DFT results

| Formula | Symmetry | Case | Method | Remark | E_vac − E_CBM [eV] | expt. |
|---|---|---|---|---|---|---|
| Al3AsSb2 | Imm2, no. 44 | (010)-oriented surface, 6.4 Å film | rSCAN | - | 5.02 | - |
| zinc-blende aluminium arsenide | F-43m, no. 216 | (110)-oriented surface, 6.0 Å film | PBE+D3 | - | 4.98 | AlAs (F-43m): electron affinity 3.5 eV (approximate value) |
| Ta2O5 | Pmmn | (100) surface, 9.6 Å film | HSE06@PBE | - | 3.11 | Ta2O5 (phase not stated): electron affinity 3.3 eV |
| HfSSe | P2/m, no. 10 | freestanding sheet, 4 layers | PBEsol | - | 5.37 | - |
| ordered PbS0.5Te0.5 | P3m1, no. 156 | (11-20)-oriented surface, 4.3 Å film | PBE | - | 3.64 | - |
| ordered Cd0.5Hg0.5S | R3m, no. 160 | (11-20)-oriented surface, 10.5 Å film | PBEsol | - | 4.85 | - |
| CdTeMoO6 | P-421m | sheet, 1 layer | PBEsol | - | 4.84 | - |
| SrCaTi2O6 | I-42m | (100) surface, 10.8 Å film | HSE06 | - | 3.13 | - |
| wurtzite gallium mononitride | P63mc, no. 186 | (10-10)-oriented surface, 5.5 Å film | PBEsol | - | 3.87 | electron affinity 4.06 eV ((10-10) face, scanning tunnelling spectroscopy in vacuum) |
| In2SeS | R3m | sheet, 1 layer | PBE0@PBE | doubtful | 3.95 | - |
| ferroelectric sodium nitrite | - | (010)-oriented surface, 5.4 Å film | PBE0@PBE | - | 2.78 | - |
| rock-salt magnesium monosulfide | - | (001)-oriented surface, 12.9 Å film | PBE | - | 2.72 | - |
| ZnSe (zinc monoselenide) | - | (10-10) thin film, about 10 Å thick, with O for the outermost Se | PBE | - | 4.55 | - |
| 3R-molybdenum(IV) selenide | - | freestanding sheet, 3 layers | PBE | doubtful | 4.10 | - |
| Li2CuO2 (dilithium cuprate) | Immm, no. 71 | (010)-oriented surface, 5.6 Å film | r2SCAN | - | 3.09 | - |
| Sn2S3Se | Cm | sheet, 2 layers | HSE06@PBE | doubtful | 4.93 | - |